AuNa₃O (Pm-3m) by PW91 → shear modulus (VRH average) 20.41 GPa, VRH Young's modulus 50.49 GPa, elastic tensor component C11 62.86 GPa, elastic tensor component C12 16.54 GPa, elastic tensor component C44 18.76 GPa
MnCo3 (Pm-3m) by PET-OMat-S (machine-learned potential) → shear modulus (VRH average) 144.3 GPa, VRH Young's modulus 303.1 GPa, elastic tensor component C11 225.3 GPa, elastic tensor component C12 55.70 GPa, elastic tensor component C44 206.1 GPa, Poisson's ratio (Voigt–Reuss–Hill average) 0.050
CaF2 (Fm-3m) by DFT (LDA) → shear modulus (VRH average) 47.02 GPa, VRH Young's modulus 122.3 GPa, elastic tensor component C11 186.2 GPa, elastic tensor component C12 60.37 GPa, elastic tensor component C44 38.64 GPa [experiment: shear modulus = 44.4 GPa (fluorite), Young's modulus = 96 GPa, C11 = 165 GPa (293 K), C12 = 43.98 GPa (single crystal, 298 K), C44 = 33.7 GPa (cubic, single crystal)]
Nb₄Ta₂C₃ (Cm) by MACE-MPA-0 (machine-learned potential) → shear modulus (VRH average) 98.52 GPa, VRH Young's modulus 261.2 GPa, ΔE relative to the C2/m ordered structure (50% unlike pairs) -1.291 meV/atom, Poisson's ratio (Voigt–Reuss–Hill average) 0.326, longitudinal wave velocity of the polycrystalline aggregate 6.122 km/s, polycrystalline transverse sound velocity 3.113 km/s
ZnSnO3 (R-3), on the lattice of ZnGeO3 by PET-OMat-S (machine-learned potential) → shear modulus (VRH average) 56.05 GPa, VRH Young's modulus 157.6 GPa, elastic tensor component C11 406.1 GPa, elastic tensor component C12 280.4 GPa, elastic tensor component C13 230.7 GPa, elastic tensor component C33 288.1 GPa
In6As5Sb (Pm) by PET-MAD-S 1.6 (machine-learned potential) → shear modulus (VRH average) 22.86 GPa, VRH Young's modulus 59.91 GPa, Poisson's ratio (Voigt–Reuss–Hill average) 0.311, Vickers hardness predicted by an empirical model 3.451 GPa, longitudinal wave velocity of the polycrystalline aggregate 3.864 km/s, polycrystalline transverse sound velocity 2.025 km/s
Cu₂ThSi₂ (P4/nmm) by PET-MAD-S 1.6 (machine-learned potential) → shear modulus (VRH average) 42.44 GPa, VRH Young's modulus 113.7 GPa, elastic tensor component C11 186.5 GPa, elastic tensor component C12 75.62 GPa, elastic tensor component C13 92.18 GPa, elastic tensor component C33 171.2 GPa
CdAs2O6 (P-31m) by DFT (PBE) → shear modulus (VRH average) 58.61 GPa, VRH Young's modulus 152.7 GPa, elastic tensor component C11 297.3 GPa, elastic tensor component C12 127.1 GPa, elastic tensor component C13 62.49 GPa
SnSiO₄ (Cmmm) by LDA+U → shear modulus (VRH average) 125.1 GPa, VRH Young's modulus 321.3 GPa, Poisson's ratio (Voigt–Reuss–Hill average) 0.284, longitudinal wave velocity of the polycrystalline aggregate 8.371 km/s, polycrystalline transverse sound velocity 4.596 km/s
TaHfC₂ (R3m) by PET-OMAD-S (machine-learned potential) → shear modulus (VRH average) 60.26 GPa, VRH Young's modulus 163.4 GPa, elastic tensor component C11 278.9 GPa, elastic tensor component C12 149.9 GPa, elastic tensor component C13 139.7 GPa, elastic tensor component C33 288.9 GPa [experiment: TaHfC2 (alloy, Fm-3m): Young's modulus = 559.3 GPa]
Mo₃Nb₂HfN₆ (P-6m2), P-6m2 configuration, 17% heteroatomic pairs by PET-OMAD-S (machine-learned potential) → shear modulus (VRH average) 147.3 GPa, VRH Young's modulus 380.8 GPa, highest phonon frequency at q = 0 for the cell used in the calculation 645.1 cm⁻¹, total-energy difference E − E(ordered P3m1) 0.103 meV/atom, Poisson's ratio (Voigt–Reuss–Hill average) 0.292, longitudinal wave velocity of the polycrystalline aggregate 7.106 km/s
Ti₂PdRuGe₄ (Pm) by SevenNet-0 (machine-learned potential) → shear modulus (VRH average) 33.06 GPa, VRH Young's modulus 91.76 GPa, Poisson's ratio (Voigt–Reuss–Hill average) 0.388, longitudinal wave velocity of the polycrystalline aggregate 4.875 km/s, polycrystalline transverse sound velocity 2.086 km/s, ΘD (elastic) 277.2 K
Sn₂AuCo₅ (Amm2) by PET-OMat-S (machine-learned potential) → shear modulus (VRH average) 42.73 GPa, VRH Young's modulus 116.2 GPa
Sn₂Au₃Ag₃ (Pm) by PET-OMat-S (machine-learned potential) → shear modulus (VRH average) 12.23 GPa, VRH Young's modulus 34.78 GPa
Pt₂SnHfS₈ (C2/m) by PET-OMat-S (machine-learned potential) → shear modulus (VRH average) 26.81 GPa, VRH Young's modulus 66.33 GPa, Poisson's ratio (Voigt–Reuss–Hill average) 0.237, longitudinal wave velocity of the polycrystalline aggregate 3.635 km/s, polycrystalline transverse sound velocity 2.134 km/s, ΘD (elastic) 250.7 K
hexagonal GaP by GFN1-xTB (tight binding) → shear modulus (VRH average) 39.42 GPa, VRH Young's modulus 99.38 GPa, energy relative to zinc blende 7.75 meV/atom, Poisson's ratio (Voigt–Reuss–Hill average) 0.260, Vickers hardness predicted by an empirical model 5.953 GPa, longitudinal wave velocity of the polycrystalline aggregate 5.726 km/s [experiment: GaP (F-43m): shear modulus = 55.3 GPa (isotropic average of measured elastic constants), Poisson's ratio = 0.31 (single crystal), Knoop hardness = 9.45 GPa (25 g load, varies by ±1550 MPa with indenter orientation), longitudinal speed of sound = 6.32 km/s (298 K); GaP (zincblende, F-43m): Young's modulus = 142.9 GPa (isotropic polycrystal average)]
Ga₄P₃As (Cm) by DFT (PBEsol) → shear modulus (VRH average) 50.55 GPa, VRH Young's modulus 125.5 GPa
Cd₃SSe₂ (Immm) by DFT (LDA) → shear modulus (VRH average) 36.48 GPa, VRH Young's modulus 94.81 GPa, Poisson's ratio (Voigt–Reuss–Hill average) 0.299, longitudinal wave velocity of the polycrystalline aggregate 4.291 km/s, polycrystalline transverse sound velocity 2.296 km/s, ΘD (elastic) 276.4 K
Sc₂Ga₅InN₈ (P-42m) by MACE-MPA-0 (machine-learned potential) → shear modulus (VRH average) 59.66 GPa, VRH Young's modulus 154.9 GPa, elastic tensor component C11 179.8 GPa, elastic tensor component C12 101.9 GPa, elastic tensor component C13 102.5 GPa, elastic tensor component C33 176.9 GPa
CsNaO8I2 (R-3m) by DFT (PBEsol) → shear modulus (VRH average) 6.22 GPa, VRH Young's modulus 16.31 GPa, elastic tensor component C11 26.91 GPa, elastic tensor component C12 8.93 GPa, elastic tensor component C13 6.12 GPa
AlBi₂ScO₆ (R3) by MACE-MPA-0 (machine-learned potential) (remark: doubtful: it relaxed to a cell whose proportions differ from the given one's by over 8%) → shear modulus (VRH average) 16.38 GPa, VRH Young's modulus 40.08 GPa, elastic tensor component C11 128.2 GPa, elastic tensor component C12 41.61 GPa, elastic tensor component C13 3.93 GPa, elastic tensor component C33 8.10 GPa
AlScYN₃ (P3m1) by MACE-MPA-0 (machine-learned potential) → shear modulus (VRH average) 115.6 GPa, VRH Young's modulus 288.3 GPa, elastic tensor component C11 349.7 GPa, elastic tensor component C12 124.3 GPa, elastic tensor component C13 83.35 GPa, elastic tensor component C33 428.6 GPa
HfTlCsF₆ (P3m1) by PET-MAD-S 1.6 (machine-learned potential) → shear modulus (VRH average) 9.60 GPa, VRH Young's modulus 25.63 GPa, elastic tensor component C11 38.50 GPa, elastic tensor component C12 25.14 GPa, elastic tensor component C13 17.05 GPa, elastic tensor component C33 38.60 GPa
Zn₃CdS₄ (P-43m) by DFT (PBEsol) → shear modulus (VRH average) 28.67 GPa, VRH Young's modulus 76.15 GPa, elastic tensor component C11 97.01 GPa, elastic tensor component C12 62.18 GPa, elastic tensor component C44 40.05 GPa
Zr₂N₂O (I4/mmm) by DFT (PBEsol) → shear modulus (VRH average) 38.66 GPa, VRH Young's modulus 107.2 GPa, Poisson's ratio (Voigt–Reuss–Hill average) 0.386, longitudinal wave velocity of the polycrystalline aggregate 6.973 km/s, polycrystalline transverse sound velocity 3.005 km/s, ΘD (elastic) 388.8 K
W₂S₃Te (Imm2) by MACE-MPA-0+D3(BJ) (machine-learned potential) → shear modulus (VRH average) 32.23 GPa, VRH Young's modulus 81.64 GPa, Poisson's ratio (Voigt–Reuss–Hill average) 0.267
alpha-WC by PET-OMat-S (machine-learned potential) → shear modulus (VRH average) 264.4 GPa, VRH Young's modulus 642.7 GPa, elastic tensor component C11 692.2 GPa, elastic tensor component C12 201.9 GPa, elastic tensor component C13 174.8 GPa, elastic tensor component C33 922.7 GPa [experiment: shear modulus = 282 GPa (hexagonal), Young's modulus = 690 GPa (ceramic), C11 = 720 GPa (single crystal, ultrasonic pulse-echo), C12 = 254 GPa (single crystal), C13 = 267 GPa (single crystal), C33 = 972 GPa (single crystal, ultrasonic pulse-echo)]
Cd₂Mg₂Se₃Te (Pmm2) by DFT (PBE) → shear modulus (VRH average) 14.74 GPa, VRH Young's modulus 39.57 GPa, Poisson's ratio (Voigt–Reuss–Hill average) 0.343, longitudinal wave velocity of the polycrystalline aggregate 3.731 km/s, polycrystalline transverse sound velocity 1.825 km/s
TiZrPb₂O₆ (P4mm) by PET-OMat-S (machine-learned potential) → shear modulus (VRH average) 39.44 GPa, VRH Young's modulus 101.6 GPa, relative energy E_rel (reference: R3m structure) -13.00 meV/atom, Poisson's ratio (Voigt–Reuss–Hill average) 0.288, longitudinal wave velocity of the polycrystalline aggregate 4.187 km/s, polycrystalline transverse sound velocity 2.284 km/s [experiment: PbZr0.5Ti0.5O3 (alloy): shear modulus = 30 GPa (ceramic, sample possibly porous)]
Ge₇Sn₅ (R3) by PET-OMat-S (machine-learned potential) → shear modulus (VRH average) 29.98 GPa, VRH Young's modulus 74.22 GPa, elastic tensor component C11 90.93 GPa, elastic tensor component C12 30.20 GPa, elastic tensor component C13 19.40 GPa, elastic tensor component C33 104.8 GPa
Cd₂BaP₂ (P-3m1) by DFT (r2SCAN) → shear modulus (VRH average) 34.88 GPa, VRH Young's modulus 86.82 GPa, elastic tensor component C11 109.0 GPa, elastic tensor component C12 31.61 GPa, elastic tensor component C13 31.98 GPa
TaNb3As2Sb2 (Cm) by PET-OMat-S (machine-learned potential) → shear modulus (VRH average) 73.43 GPa, VRH Young's modulus 188.5 GPa